Computed values

KFe₂S₃ (Cmcm); DFT (r2SCAN); E_f -0.73 eV/atom
Ba₃SiO₄Te (P3m1); DFT (PBE); E_f -2.60 eV/atom
BiRhTe (Pca2₁); DFT (r2SCAN); E_f -0.41 eV/atom
OsGa₃ (P4₂/mnm); DFT (r2SCAN); E_f -0.29 eV/atom [expt.: formation enthalpy -110 kJ/mol (298 K, direct synthesis calorimetry)]
Rb₂MoF₅ (P4/mmm); DFT (r2SCAN); E_f -2.84 eV/atom
Y2TiB4N (P63/mmc); DFT (r2SCAN); E_f -1.03 eV/atom
Sr3Co2O8 (R-3m); r2SCAN+U; E_f -1.86 eV/atom
HfSiPS2 (P-3m1); r2SCAN+rVV10; E_f -1.15 eV/atom